{"formula": "HfScCo", "sg": "Ima2", "xc": "CHGNet 0.3.0 (machine-learned potential)", "volume [Å³ per atom]": 18.2}
{"formula": "C₄O₆", "sg": "P2₁/c, no. 14", "case": "under an applied pressure of 4 GPa", "xc": "rVV10", "volume [Å³ per atom]": 9.7}
{"formula": "Cu₂HgZrSe₂Te₂", "sg": "Fmm2, no. 42", "xc": "PBEsol", "volume [Å³ per atom]": 26.4}
{"formula": "Sr₂AgO₄", "sg": "I4/mmm, no. 139", "xc": "PBEsol", "volume [Å³ per atom]": 14.2}
{"formula": "tribromoborane", "sg": "P6₃/m, no. 176", "xc": "rVV10", "volume [Å³ per atom]": 29.4, "expt.": "volume 30.65 Å³/atom (diffraction)"}
{"formula": "TiSnPtSe6", "sg": "P3m1", "case": "+1.2% biaxial strain in the (0001) plane", "xc": "SCAN+rVV10", "volume [Å³ per atom]": 23.7}
{"formula": "PtRhCuAl₃", "sg": "Pmm2, no. 25", "xc": "vdW-DF-cx", "volume [Å³ per atom]": 16.2}
{"formula": "Ta₂NiAl₃", "sg": "P6₃/mmc, no. 194", "xc": "vdW-DF-cx", "volume [Å³ per atom]": 14.6}
{"formula": "ordered GaP₀.₂₅As₀.₂₅Sb₀.₅", "sg": "Pmm2, no. 25", "case": "under uniaxial strain of -1.5% in the [010] direction", "xc": "PBEsol", "volume [Å³ per atom]": 24.6}
{"formula": "ordered Cs₀.₂₅Rb₀.₅Na₀.₂₅F", "sg": "Imm2, no. 44", "xc": "PBEsol", "volume [Å³ per atom]": 21.4}
{"formula": "CaTi2Ir2", "sg": "I4/mmm", "xc": "HSE06", "volume [Å³ per atom]": 19.3}
{"formula": "Sr₂VWO₆", "sg": "Fm3̄m, no. 225", "xc": "r2SCAN", "remark": "not the ground state; doubtful", "volume [Å³ per atom]": 12.3}
{"formula": "ScPdPtZn", "sg": "F4̄3m, no. 216", "xc": "PET-OMat-S (machine-learned potential)", "volume [Å³ per atom]": 16.2}
{"formula": "ordered MnAl₀.₂₅In₀.₇₅", "sg": "I4/mmm, no. 139", "xc": "r2SCAN", "volume [Å³ per atom]": 17.3}
{"formula": "zinc telluride", "sg": "P6₄22, no. 181", "case": "+2.4% biaxial strain parallel to (112̄0)", "xc": "PBEsol", "volume [Å³ per atom]": 25.9, "expt.": "unstrained ZnTe (F-43m): volume 28.08 Å³/atom (diffraction)"}
{"formula": "Zr4GaZnC2", "sg": "P-6m2", "xc": "r2SCAN", "volume [Å³ per atom]": 17.0}
{"formula": "rhombohedral lanthanum ferrite", "xc": "vdW-DF2", "remark": "doubtful", "volume [Å³ per atom]": 12.5, "expt.": "LaFeO3 (Pnma): volume 12.11 Å³/atom (diffraction)"}
{"formula": "CoCu₃", "sg": "R3̄m, no. 166", "xc": "PET-OMat-S (machine-learned potential)", "volume [Å³ per atom]": 11.5}
{"formula": "ordered Hg₀.₂₅Zn₀.₇₅S₀.₅Se₀.₅", "sg": "Pm, no. 6", "xc": "HSE06", "volume [Å³ per atom]": 23.0}
{"formula": "PtAgCu6", "sg": "P4/mmm", "xc": "EAM (force field)", "volume [Å³ per atom]": 12.7}
{"formula": "SrYRu₂Si₂", "sg": "P4mm, no. 99", "xc": "PET-OMat-S (machine-learned potential)", "volume [Å³ per atom]": 21.7}
{"formula": "CdBi₂HfO₆", "sg": "R3, no. 146", "xc": "r2SCAN", "volume [Å³ per atom]": 14.7}
{"formula": "ordered Cd₀.₅Zn₀.₅S₀.₂₅Te₀.₂₅Se₀.₅", "sg": "Amm2, no. 38", "xc": "r2SCAN", "volume [Å³ per atom]": 26.3}
{"formula": "Nb3Ru", "sg": "Immm", "xc": "HSE06", "volume [Å³ per atom]": 16.6}
{"formula": "La₆InAgZn₄", "sg": "I4/mmm, no. 139", "case": "under uniaxial strain of -1.2% in the [001] direction", "xc": "HSE06", "volume [Å³ per atom]": 27.8}
{"formula": "ordered SrSiAs₁.₅P₀.₅", "sg": "C2, no. 5", "xc": "HISS", "volume [Å³ per atom]": 24.7}
{"formula": "Ga₃BSb₄", "sg": "R3m, no. 160", "xc": "r2SCAN", "volume [Å³ per atom]": 26.1}
{"formula": "Mg4LaCd", "sg": "P4/mmm", "xc": "r2SCAN-L", "volume [Å³ per atom]": 24.3}
{"formula": "KAgTe", "sg": "P6̄2m, no. 189", "xc": "BEEF-vdW", "volume [Å³ per atom]": 30.5}
{"formula": "Au₂CuSn", "sg": "R3m, no. 160", "case": "-0.5% biaxial strain parallel to (101̄0)", "xc": "SG4", "volume [Å³ per atom]": 18.3}
{"formula": "LiMgPtAs", "sg": "F4̄3m, no. 216", "xc": "HSE06", "volume [Å³ per atom]": 15.1}
{"formula": "ZnIn₄N₄S", "sg": "R3m, no. 160", "xc": "PET-OMat-S (machine-learned potential)", "volume [Å³ per atom]": 16.8}